Experiment gives CdSe (P63mc) a bulk modulus of 53 GPa (wurtzite). We ran r2SCAN on wurtzite CdSe (P6_3mc) and found that its compression modulus is 51 GPa.
We ran r2SCAN on CuZn3InS5 (C222_1) and found that its compression modulus is 77 GPa.
When Zr4Zn2N (Fd-3m) is calculated with r2SCAN, the compression modulus is 136 GPa.
We ran r2SCAN on ScHf2NbCo8 (R3m) and found that its compression modulus is 178 GPa.
When BiScO3 (R3c) is calculated with r2SCAN, the compression modulus is 84 GPa.
When Cd4SeS3 (Pmn21) is calculated with r2SCAN, the compression modulus is 58 GPa.
When InSnTe2 (R-3m) is calculated with LDA, the compression modulus is 51 GPa.
When Pb2EuI6 (R-3m) is calculated with r2SCAN+rVV10, the compression modulus is 14 GPa.
We ran r2SCAN on K2MnCr2Se6 (C2/m) and found that its compression modulus is 39 GPa.
We ran r2SCAN on BaMn2P2 (I4/mmm) and found that its compression modulus is 55 GPa.
We ran r2SCAN+rVV10 on LaZn2PN4 (I-42m) and found that its compression modulus is 171 GPa.
When Th3In2C (Cmmm) is calculated with r2SCAN, the compression modulus is 77 GPa.
When Ta2NbTe6 (C2/m) is calculated with r2SCAN+rVV10, the compression modulus is 40 GPa.
We ran r2SCAN+rVV10 on Nb5Se8 (C2/m) and found that its compression modulus is 62 GPa.
When ZnZrNb2O8 (P2) is calculated with r2SCAN+rVV10, the compression modulus is 167 GPa.
When Y2MnFeO6 (P2_1/c) is calculated with r2SCAN, the compression modulus is 175 GPa.